At the SevenNet-l3i5 (machine-learned potential) level, cubic Eu₃Ga (No. 225) shows a ΔH_f of -0.18 eV per atom. Experimentally, BN (hexagonal (h-BN), P63/mmc) has a smallest direct gap of 6.45 eV (film, doped, 300 K, photocurrent excitation spectroscopy). According to non-SCC DFTB+LJ (tight binding), h-boron nitride (No. 194) ((0001) in-plane biaxial strain of -1.5%) has a calculated minimum direct band gap of 3.437 eV. According to SCAN, monoclinic In₄Ga₃AlN₈ (No. 6) has a calculated minimum direct band gap of 0.798 eV. At the HSE06 level, CdSnSe2 (P4mm) (on the lattice of CdSnS2) shows a calculated E_g of 0.00 eV. According to PET-OMAD-S (machine-learned potential), ZrHf2N4 (R3m) has a ΔH_f of -1.75 eV per atom. According to PBE, tetragonal WReO₆ (No. 123) (pressure: 3 GPa) has a DOS within ~0.2 eV of E_F of 0.170 states/eV per atom. At the PBE level, K3Cl2Br (P-6m2) shows a lowest zone-centre optic mode frequency (negative when imaginary) of 52.01 1/cm. At the PBE level, orthorhombic Ti₃MoN₂ (No. 44) ((001) in-plane biaxial strain of -3%) shows a distance from molybdenum to the furthest atom in its first coordination sphere of 2.089 angstrom and a strain perpendicular to the (001) plane of 2.395 %. At the CHGNet 0.3.0 (machine-learned potential) level, tetragonal strontium orthostannate (No. 139) (cell parameters taken from Sr₂TiO₄) shows a lowest zone-centre optic mode frequency (negative when imaginary) of 106.6 1/cm. In the lab, unstrained Cu2ZnSnSe4 (I-42m) shows a volume of 22.93 Å³/atom (diffraction). According to PET-OMAD-S+D3(BJ) (machine-learned potential), kesterite Cu2ZnSnSe4 (I-4) (+1.5% biaxial strain in the (001) plane) has an average volume per atom of 22.0 Å³/atom. According to GW (G0W0@PBEsol), orthorhombic ordered Hf₀.₅Zr₀.₅O₂ (No. 65) (+1% strain applied along the [001] axis) has a calculated minimum direct band gap of 5.253 eV. According to HSE06, trigonal ordered Sc₀.₂₅In₀.₇₅N (No. 156) (ε_biax = +1.6% in the (0001) plane, all other strains zero) has a calculated E_g of 1.48 eV.